When N4ScZr4 (I4/m) is calculated with DFT-HSE06, the density of states within about 0.4 eV of the Fermi energy is 0.292 states/eV per atom.
We ran DFT-HSE06 on the (110) surface of Fe2Pd3Au (P4/mmm) (5.8 Å film) and found that its highest spin moment of any atom is 3.563 μ_B.
We ran DFT-r2SCAN on Li substituting for Ag in Ag3Sn (Pm-3m) (1 in 24) and found that its a is 4.220 Å, its average distance from the dopant site to its 12 nearest neighbors is 2.970 Å and its ΔV/V (per-atom volumes) is -0.446 %.
When a 2D slab of Ga2Mg2S5 (P-3m1) (2 layers) is calculated with HSE06+D3, the electron effective mass is 0.20 mₑ.
We ran DFT-r2SCAN on neutral Zr on the S site (5-fold site) in S8Sc6Zr (Fm-3m) (30-atom cell, from the pure elements) and found that its defect formation energy is 4.01 eV.
When a (11-20)-oriented Cu2Ga2LaMg surface (P-3m1) (8.5 Å film) is calculated with DFT-HSE06 (remark: doubtful: it includes the strain energy of another functional's geometry), the surface formation energy is 1.15 J/m2.
We ran DFT-HSE06 on the (10-10) surface of La3Bi2Se (P-3m1) (3.9 Å film) and found that its theoretical band gap is 0.00 eV.
When a (100)-oriented Nb2Rh surface (I4/mcm) (9.3 Å film) is calculated with DFT-r2SCAN, the surface formation energy is 2.50 J/m2.
We ran DFT-HSE06 on a neutral O vacancy (site 3 of 4) in MgZn6O7 (Imm2) (28-atom cell) and found that its theoretical largest gap near E_F is 2.272 eV and its theoretical highest occupied to lowest unoccupied eigenvalue gap is 2.272 eV.
We ran DFT-r2SCAN on Ag4ScY (Cmmm) and found that its density of states within about 0.2 eV of the Fermi energy is 0.388 states/eV per atom.
When neutral Bi on the Te site (next to 2 Bi and 1 Sb) in a sheet of Bi2S3Sb2Te3 (20-atom cell) is calculated with DFT (LDA) (remark: doubtful), the E_vac − E_F is 5.30 eV.
In experiments on Ni3Sn (Fm-3m), the volume is 13.37 Å³/atom (diffraction). We ran DFT-PBEsol on Ni3Sn (Pmmn) and found that its volume is 12.4 Å^3/atom.
When K substituting for Sr in HfO3Sr (Pnma) (1 in 8) is calculated with SCAN+rVV10 (remark: doubtful: it includes the strain energy of another functional's geometry), the ΔE_sub is 4.90 eV.
We ran LAK on a (100)-oriented Hg3STe2 surface (I-4m2) (8.9 Å film) (remark: doubtful: it includes the strain energy of another functional's geometry) and found that its surface formation energy is 0.13 J/m2.
We ran HSE06+D3(BJ) on Mn substituting for Cu in AsCuSe2 (Pnma) (12.5% Mn) (remark: doubtful: the moment doesn't fit the electron count, so bands are partly filled on this k-mesh) and found that its theoretical largest gap near E_F is 0.533 eV, its theoretical highest occupied to lowest unoccupied eigenvalue gap is 0.000 eV, its total magnetization of the cell is 5.5 μ_B and its highest spin moment of any atom is 4.431 μ_B.
Experiment gives Al2Au (Fm-3m) a volume of 18.00 Å³/atom (diffraction). We ran EAM (force field) on purple plague (Al2Au) and found that its volume is 19.9 Å^3/atom.